Computed values

Q: What does PW91 give for AuCd [#187] (remark: doubtful: it includes the strain energy of another functional's geometry)?
A: The ΔE relative to Pmma is 58.06 meV/atom.

Q: What does PET-OMat-S (machine-learned potential) give for IrSn$_{2}$ [#225]?
A: The atomic volume is 22.2 Å³/atom.
Measurements on IrSn2 (Fm-3m) find a volume of 21.22 Å³/atom (diffraction).

Q: What does r2SCAN+D3(BJ) give for In3Ga2AlAs6 [C2]?
A: The hole effective mass m$_{h}$* harmonically averaged over directions is 0.112 m0.

Task: estimate the WC result for a freestanding sheet of Hf$_{2}$VSe$_{6}$ (+2.4% biaxial strain in its plane).
Answer: magnetization M 0.13 Bohr magnetons per atom

Task: estimate the r2SCAN meta-GGA result for MnFe$_{2}$ [#164] (-3% biaxial strain in the (0001) plane) (remark: without LO-TO splitting).
Answer: highest phonon wavenumber at q = 0 (without LO–TO splitting) 295 1/cm

Task: estimate the GGA-PBEsol result for K$_{2}$PbClF$_{6}$ [#225] (at 2 GPa).
Answer: atomic volume 19.4 Å³/atom

Task: estimate the DFT-LDA result for TlIn$_{2}$ [#191].
Answer: computed electronic band gap 0.00 eV

Task: estimate the rev-vdW-DF2 result for SnBiSbTe$_{4}$ [#160].
Answer: ΔE$_{f}$ -0.21 eV per atom

Task: estimate the rev-vdW-DF2 result for Ge$_{2}$SbGaTe$_{5}$ [#156] (+1.2% biaxial strain in the (0001) plane).
Answer: strain energy per atom 1.568 meV/atom and mean in-plane stress σ$_{∥}$ (positive = tensile) 0.764 GPa

Q: What does LDA+SOC give for cubic VN?
A: The D(E) averaged from about 0.2 eV below to about 0.2 eV above E$_{F}$ is 0.797 states/eV per atom and the mean magnitude of the group velocity on the Fermi surface is 4.518 10⁵ m/s.

Task: estimate the PET-MAD-S 1.6 (machine-learned potential) result for Ta$_{2}$Nb$_{3}$C$_{2}$N$_{3}$ [#38] (+2% biaxial strain in the (001) plane).
Answer: atomic volume 11.5 Å³/atom

Q: What does GGA-PBEsol give for Mg$_{2}$BVO$_{6}$ [#146] (-4.5% uniaxial strain along [11-20], other dimensions held) (remark: doubtful)?
A: The m$_{e}$* is 3.11 m0.

Task: estimate the BLYP result for IrCuAl6 [P-6m2] (at 7.5 GPa).
Answer: D(E) averaged from about 0.2 eV below to about 0.2 eV above E$_{F}$ 0.313 states/eV per atom

Task: estimate the GGA-PBEsol result for SnC [P63mc] (+1.5% uniaxial strain along [1-100]).
Answer: atomic volume 16.0 Å³/atom

Q: What does GGA-PBE give for Fe$_{2}$CoNi [#123] (remark: doubtful)?
A: The unit-cell edge length c is 5.524 Å.

Q: What does non-SCC DFTB (tight binding) give for B1 SiC?
A: The bulk modulus B is 467 GPa.
Experimentally, SiC (zinc-blende (B3, 3C), F-43m) has a bulk modulus of 221 GPa (powder, 300 K, in situ synchrotron XRD).